First-principles data

According to r²SCAN, Cu2MnGa (space group Fm-3m, #225) (parallel spin alignment) has a calculated VBM–CBM gap of 0.0 eV. At the GGA-PBEsol level, Na2Ge2Se5 (space group P2_1/c, #14) shows a VRH shear modulus G of 6.12 GPa, an aggregate Young's modulus Y (VRH) of 15.92 GPa, a VRH Poisson's ratio of 0.301, an isotropic aggregate VP of 2.364 km/s and a transverse elastic wave velocity in the polycrystal of 1.261 km/s. At the rev-vdW-DF2 level, Pd2GeSe6 (space group C2/m, #12) shows a near-Fermi-level density of states (DOS, window half-width ≈ 0.2 eV) of 0.320 states/eV per atom. According to MACE-MPA-0 (machine-learned potential), CdZn2STe2 (space group C222, #21) (under biaxial strain of +2% in the (001) plane) has a volume per atom of 26 A^3/atom. According to r²SCAN, Ba4Zr3O10 (space group I4/mmm, #139) has an average electron effective mass of 0.54 m_0. At the MACE-MPA-0 (machine-learned potential) level, HfRu2NiGe2 (space group P-4m2, #115) shows a lowest q = 0 optical phonon frequency ν_opt (minus sign if imaginary) of 35.25 cm⁻¹. At the GGA-PBEsol level, In3Ga4P4As3 (space group R3m, #160) (under biaxial strain of -1.5% in the (0001) plane) shows a total energy per atom referenced to zero strain of 5.189 meV per atom and a direction-averaged in-plane stress σip (positive for tension) of -2.326 GPa. According to SevenNet-0+D3(BJ) (machine-learned potential), CO2 (space group Pbcn, #60) (under 4 GPa) has a volume per atom of 11 A^3/atom. In experiments on CO2 (Pa-3) at ambient pressure, the volume is 14.82 Å³/atom (150 K, diffraction). According to HSE, CsSnH (space group P2_1/m, #11) has a calculated smallest valence-to-conduction band gap at the same k-point of 1.298 eV. According to PBEsol+SOC, BaPt4O8 (space group R-3m, #166) (remark: doubtful: a missing or small moment may come from starting with too little spin, or none) has a near-Fermi-level density of states (DOS, window half-width ≈ 0.4 eV) of 0.680 states/eV per atom. According to HSE, ordered Mg0.25Cd0.75S0.5Se0.5 (space group R3m, #160) (under biaxial strain of +1% in the (0001) plane) has a calculated smallest valence-to-conduction band gap at the same k-point of 1.308 eV, a total energy per atom referenced to zero strain of 1.462 meV per atom and a direction-averaged in-plane stress σip (positive for tension) of 1.290 GPa. At the MS-B86bl level, Nb3Se (space group Pm-3n, #223) shows a formation enthalpy of -0.2 eV atom⁻¹.